Compound  Symmetry  Case  Method  Theoretical band gap [eV]  experimental value
double perovskite Cs2AgInF6  Fm-3m, #225  -  r²SCAN+rVV10  2.65  -
Tl3Bi  P6_3/mmc, #194  -  r²SCAN+rVV10  0.00  -
Co2SiO4  Fd-3m  -  HSE  3.62  -
CsK2Au3Sb2  R-3m  -  HSE  1.34  -
scheelite-type barium tungstate  I4_1/a, #88  -  HSE  6.42  -
Ag2Mo3Te3O16  C2, #5  -  HSE  3.30  band gap = 2.85 eV
Hf5AgSb3  P6_3/mcm, #193  NM calculation  r²SCAN  0.00  -
BaLa2PtO5  P4/mbm  -  GW (G0W0 from HSE06)  4.25  -
Th4Ni2C5  Pmmm, #47  -  r²SCAN  0.00  -
Cs3AuPb4  Pmmn  -  HSEsol  0.83  -
Cu5O2(PO4)2  P-1, #2  -  r²SCAN+U+rVV10  1.94  -
Ta2MnFe3  P63/mmc  -  GGA-PBEsol  0.00  -
CaVO2  R-3m, #166  -  r²SCAN+U  2.55  -
BaIn6  P4/nbm, #125  -  r²SCAN  0.00  -
silver thioarsenate  Pmn2_1, #31  -  HSE  1.72  -
Li4BaSb2  R-3m, #166  -  HSE  1.02  -
marcasite-type ruthenium diarsenide  Pnnm, #58  -  HSE  0.96  band gap = 0.8 eV (powder, 300 K, optical reflectance)
Si2BP  I212121  -  r²SCAN  0.28  -
Y2MoO6  P4_2/mnm, #136  -  HSE  3.27  -
Zn2SnSe4  I-42m, #121  -  r²SCAN  1.48  -
hexagonal FeInO3  P6_3/mmc, #194  -  HSE  3.09  -
potassium manganese phosphate  P-1, #2  -  r²SCAN+U  3.73  -
Ba3GaGe3  Imm2, #44  -  r²SCAN  0.00  -
barium digermanide  Pnma, #62  -  HSEsol  0.88  band gap = 1.0 eV (orthorhombic)
Cu2Ga2Te3S  C2, #5  -  HSE  1.42  -
Zn4Se3S  R3m, #160  -  HSE  2.40  -
CaMg2P2  P-3m1, #164  -  r²SCAN+rVV10  1.72  -
C16H10N2  P21/c  -  HSE  2.69  -
Na2Bi4O7  C2/c  -  GW (G0W0 from HSE06)  4.67  -
SrAgTeF  P4/nmm, #129  -  HSE  2.22  -
SbTeBr  P3m1, #156  -  HSE  1.26  -
Li3PaSe4  P2/c  -  HSE  2.26  -